Computed values

formula  space group  case  expt.  theory  remark  result
Rb2PdH6  Fm-3m  +1% biaxial strain in (001), no Poisson relaxation  -  HSE06  -  mean NN distance 1.952 Å; minimum first-shell distance around Pd 1.625 Å; largest Pd–ligand distance in the first coordination shell 1.625 Å
Ba2LuBiAu2Te6  C2/m  -  -  HISS+SOC  -  calculated energy band gap 0.57 eV
GaAlS2  I4/mcm  -  -  r²SCAN  -  orientationally averaged effective hole mass (harmonic average) 0.460 m₀
Al6P2AsSb3  P3m1  -  -  r²SCAN  -  K0 67 GPa
Ba2Al3GaSe8  Pm  -  -  MACE-MPA-0 (machine-learned potential)  -  E_form -1.27 eV atom⁻¹
Fe2NiSi  P4/mmm  -  -  r²SCAN  -  D(E) averaged from about 0.2 eV below to about 0.2 eV above EF 0.529 states/eV per atom; mean Fermi velocity ⟨vF⟩ 3.830 10⁵ m/s; electron spin polarization in an energy window around EF -9.80 %; C11 220.4 GPa; C12 231.2 GPa; C13 116.2 GPa
L10 NiPt  -  +1.2% isotropic strain within the (100) plane  -  EAM (force field)  -  mean atomic volume 12.7 A^3/atom
V3CuN  Pm-3m  -  -  WC  -  D(E) averaged from about 0.2 eV below to about 0.2 eV above EF 1.037 states/eV per atom
SbSe2  C2/m  +1% isotropic strain within the (001) plane  -  rev-vdW-DF2  -  calculated energy band gap 0.54 eV
ZrPt2Se6  C2/m  -2.4% biaxial strain in the (001) plane  -  PBEsol0  -  calculated lowest direct bandgap 1.776 eV
h-ZrRuP  -  -1% isotropic strain within the (11-20) plane  -  LAK  doubtful: the average over energy may be far from the value at the Fermi level itself, and can even change the other way  D(E) averaged from about 0.2 eV below to about 0.2 eV above EF 0.585 states/eV per atom
GeSi13  Cm  +0.8% uniaxial strain parallel to [010]  -  GFN1-xTB (tight binding)  -  orientationally averaged effective hole mass (harmonic average) 0.291 m₀
In3PAsSb  Pm  +2% isotropic strain within the (001) plane  -  LDA  -  mean atomic volume 29.4 A^3/atom
Y2AuCd  Fm-3m  -  -  r²SCAN  -  mean atomic volume 24.4 A^3/atom
Rb3TaTe4  I-43m  +1.2% isotropic strain within the (001) plane  -  PBEsol  -  electron effective mass 0.78 m₀
NbRu5Al4  P4/mmm  under 5 GPa  -  PBEsol  -  D(E) averaged from about 0.2 eV below to about 0.2 eV above EF 0.611 states/eV per atom
W2Mo2S2Te5Se  Cm  +3% isotropic strain within the (001) plane  -  r2SCAN+D3(BJ)  -  orientationally averaged effective hole mass (harmonic average) 1.156 m₀; ΔE vs. the undeformed cell 22.38 meV/atom; average in-plane stress (tensile positive) 4.981 GPa
AuPd2Sn2  Pmma  -  -  PET-OMat-S (machine-learned potential)  -  E_form -0.42 eV atom⁻¹
CoPtIr2Si5  P3m1  -  -  r²SCAN  -  mean atomic volume 14.8 A^3/atom
Be3CdHg3S7  R3m  -  -  PBEsol  -  E_form -0.49 eV atom⁻¹
L12 Pt3Sn  -  -1% uniaxial strain parallel to [111]  unstrained Pt3Sn (Pm-3m): volume = 16.00 Å³/atom (diffraction)  AM05  -  mean atomic volume 15.9 A^3/atom
Au5Cu  P-62m  -  -  HSE06  doubtful: it includes the strain energy of another functional's geometry  E_form -0.01 eV atom⁻¹
Ba6MoWO12  R-3  +2% isotropic strain within the (10-10) plane  -  HSE06  -  calculated energy band gap 3.96 eV
LaSm3N4  Pm-3m  -2.4% uniaxial strain along [110]  -  r²SCAN  doubtful: the average over energy may be far from the value at the Fermi level itself, and can even change the other way  D(E) averaged from about 0.2 eV below to about 0.2 eV above EF 0.457 states/eV per atom
Al6P4SbAs  C222  -  -  vdW-DF-C09  doubtful  electron effective mass 0.29 m₀
NbAu5  Cmmm  +2% biaxial strain in (001), no Poisson relaxation  -  r²SCAN  -  mean NN distance 2.827 Å; minimum first-shell distance around Nb 2.827 Å; largest Nb–ligand distance in the first coordination shell 3.011 Å
Y2CoPt  P4/mmm  in the Y2CoNi lattice  -  PBEsol  -  polycrystalline longitudinal sound velocity 4.438 km s⁻¹; shear sound speed (polycrystalline) 2.184 km s⁻¹; elastic Debye temperature θD 277.4 K
SrCuSF  P4/nmm  -  -  SevenNet-0 (machine-learned potential)  -  E_form -2.06 eV atom⁻¹
A15 Mo3Si  Pm-3n  -1.5% uniaxial strain along [001]  -  optB88-vdW  doubtful  D(E) averaged from about 0.2 eV below to about 0.2 eV above EF 0.505 states/eV per atom
LiBSe2  I-42d  -1% uniaxial strain parallel to [001]  -  DD-r2SCANH  -  calculated energy band gap 3.26 eV
Ru3Ni2Cu  P3m1  -  -  PBEsol  -  E_form 0.14 eV atom⁻¹
Fe7Ni3  C2/m  -1% uniaxial strain parallel to [001]  -  BEEF-vdW  -  D(E) averaged from about 0.2 eV below to about 0.2 eV above EF 1.020 states/eV per atom; electron spin polarization in an energy window around EF -33.80 %; maximum spin magnetic moment on a single atom 2.460 μ_B